Computed values

| crystal | symmetry | system | experiment | theory | remark | average volume per atom [Å3/atom] |
|---|---|---|---|---|---|---|
| orthorhombic N₃NbTa₂ | Imm2 | +2.4% isotropic strain within the (001) plane | - | DFT-r2SCAN | - | 11.8 |
| hexagonal Fe₂SbTe | P6̄m2 | under uniaxial strain of -1.6% in the [0001] direction | - | PET-OMat-S (machine-learned potential) | - | 17.9 |
| orthorhombic ruthenium diselenide | Pnnm | under uniaxial strain of -1.6% in the [010] direction | unstrained RuSe2 (Pa-3): volume = 17.42 Å³/atom (diffraction) | DFT-PBEsol | - | 17.8 |
| MgZnHf2O6 | R3 | -0.8% biaxial strain in the (0001) plane | - | DFT-PBEsol | - | 11.3 |
| WSiC2 | P63mc | -2.4% biaxial strain in the (10-10) plane | - | PET-MAD-S 1.6 (machine-learned potential) | - | 11.1 |
| rhombohedral Bi₂FeO₆Sc | R3 | - | - | PET-OMat-S (machine-learned potential) | - | 13.5 |
| trigonal Hg₃MgS₆Zn₂ | P3m1 | under uniaxial strain of -1.5% in the [0001] direction | - | MACE-MPA-0+D3(BJ) (machine-learned potential) | - | 23.0 |
| ilmenite-type LiTaO3 | R-3 | - | LiTaO3 (R3c): volume = 10.57 Å³/atom (293 K, diffraction) | revTPSS | - | 11.3 |
| GaAlSb2 | R3m | at 3 GPa | - | MACE-MPA-0 (machine-learned potential) | - | 28.4 |
| ZrGeO4 | P21/c | - | ZrGeO4 (I41/a): volume = 10.41 Å³/atom (diffraction) | DFT-PBEsol | - | 11.2 |
| SrNbO3 | P4/mbm | +1.6% uniaxial strain along [001] | unstrained SrNbO3 (Pnma): volume = 13.07 Å³/atom (diffraction) | DFT (LDA) | - | 12.7 |
| 2H-gallium(III) phosphide | - | - | GaP (F-43m): volume = 20.24 Å³/atom (diffraction) | DFT-PBEsol | - | 20.6 |
| Cr2F5 | C2/c | -2.25% uniaxial strain along [010] | unstrained Cr2F5 (C2/c): volume = 12.85 Å³/atom (diffraction) | PET-OMat-S (machine-learned potential) | - | 13.4 |
| nickel | - | - | volume = 10.94 Å³/atom (293 K, diffraction) | DFT (LDA) | - | 10.1 |
| monoclinic Bi₃SbTe₆ | Pm | +3% isotropic strain within the (001) plane | - | PBE+D3(BJ) | - | 34.0 |
| Ti | Fm-3m | - | Ti (P63/mmc): volume = 17.64 Å³/atom (diffraction) | DFT-PBE | - | 17.5 |
| ScVC2 | R-3m | - | - | DFT (LDA) | - | 10.0 |
| rhombohedral AgAuI₂ | R3m | - | - | PET-OMat-S (machine-learned potential) | - | 35.5 |
| rhombohedral As₂Ge₂STe₄ | R3m | -1% isotropic strain within the (0001) plane | - | rev-vdW-DF2 | - | 26.4 |
| orthorhombic CN₃Ti₄ | Pmmm | - | - | DFT (LDA) | - | 9.2 |
| monoclinic Mo₂S₆W | Cm | under uniaxial strain of -0.75% in the [010] direction | - | GFN1-xTB (tight binding) | - | 17.2 |
| cesium silver indium chloride double perovskite | Fm3̄m | +1.5% isotropic strain within the (001) plane | unstrained Cs2AgInCl6 (Fm-3m): volume = 28.68 Å³/atom (213 K, diffraction) | PET-OMAD-S (machine-learned potential) | - | 28.4 |
| cubic potassium trifluorozincate | - | - | volume = 13.29 Å³/atom (diffraction) | PET-OMat-S (machine-learned potential) | - | 14.1 |
| orthorhombic CaO₆PbTi₂ | Pmm2 | - | - | SevenNet-l3i5 (machine-learned potential) | doubtful: it relaxed to a cell whose proportions differ from the given one's by over 8% | 13.6 |
| tetragonal Ba₂O₆SnTi | P4/mmm | - | - | MACE-MPA-0+D3(BJ) (machine-learned potential) | - | 13.6 |
| hexagonal AlB₃N₄ | P6̄m2 | at 6 GPa | - | rev-vdW-DF2 | - | 9.5 |
| rhombohedral N₂TiZr | R3̄m | - | - | DFT-PBE | - | 11.0 |
| monoclinic Co₂MoO₈W | P2 | under uniaxial strain of -1.2% in the [100] direction | - | PET-OMat-S (machine-learned potential) | - | 11.2 |
| ThSbSe | P4/nmm | - | - | AM05 | - | 25.8 |
| trigonal MgO₂Zn | P3m1 | +1% isotropic strain within the (0001) plane | - | PET-OMat-S (machine-learned potential) | - | 12.4 |
| orthorhombic HfSe₈Zr₃ | Cmmm | - | - | DFT-PBEsol | - | 22.5 |
| hexagonal AgC₆ | P6/mmm | - | - | GFN1-xTB (tight binding) | - | 13.3 |